compound  symmetry  observed  functional  remark  Pugh's ratio B/G  speed of longitudinal sound waves [km/s]  shear-wave speed c$_{s}$ [km/s]  average sound velocity [km/s]  Θ$_{D}$ [K]  κ$_{min}$ [W/m-K]
Fe3GaB  C2/m  -  r²SCAN  metallic, and in good metals electrons carry most of the heat  2.09  5.99  3.24  3.61  483  1.4
PdInSb  F$\bar{4}$3m  -  r²SCAN  metallic, and in good metals electrons carry most of the heat  3.86  3.83  1.68  1.90  200  0.50
SrAl$_{12}$  I4/mmm  -  r²SCAN  metallic, and in good metals electrons carry most of the heat  2.29  6.34  3.33  3.73  423  1.0
β-Mn-type Mo$_{3}$Al$_{2}$C  -  Debye temperature 338 K (from the low-temperature heat capacity, on a polycrystal)  r²SCAN  metallic, and in good metals electrons carry most of the heat  2.57  6.95  3.52  3.95  495  1.4
YCu$_{2}$InO$_{4}$  P$\bar{3}$m1  -  r²SCAN  -  3.66  5.65  2.53  2.85  348  1.0
CaGe$_{3}$Se$_{4}$  Pm  -  r2SCAN+rVV10  -  1.83  3.75  2.11  2.34  241  0.53
silver hexafluorotantalate  R$\bar{3}$  -  r²SCAN  -  2.08  1.87  1.01  1.13  133  0.34
Fe3TiSn2(PO4)6  R3  -  r2SCAN+U  -  1.39  5.78  3.50  3.87  492  1.3
YTaRu$_{2}$  P4/mmm  -  r²SCAN  metallic, and in good metals electrons carry most of the heat  2.27  4.99  2.63  2.94  336  0.84
VCr$_{2}$Ga$_{2}$  C2/m  -  r²SCAN  metallic, and in good metals electrons carry most of the heat  1.32  5.59  3.44  3.79  463  1.2
TlEuMo2O8  Pbcn  -  r²SCAN  -  2.53  3.15  1.60  1.80  211  0.55
LaNi$_{2}$Ga  Pmmn  -  r²SCAN  metallic, and in good metals electrons carry most of the heat  4.01  3.95  1.71  1.93  218  0.59
Sc$_{6}$MgIn  P4/mmm  -  r²SCAN  metallic, and in good metals electrons carry most of the heat  1.59  5.48  3.21  3.56  368  0.80
LaAgOSe  P4/nmm  -  r²SCAN  -  2.04  4.16  2.26  2.53  277  0.65
K$_{2}$Ce(PO$_{4}$)$_{2}$  P2$_{1}$/c  -  r²SCAN  -  1.57  5.24  3.07  3.41  424  1.1
LaPtAuSi2  P4/nmm  -  r²SCAN  metallic, and in good metals electrons carry most of the heat  2.13  4.65  2.50  2.79  312  0.76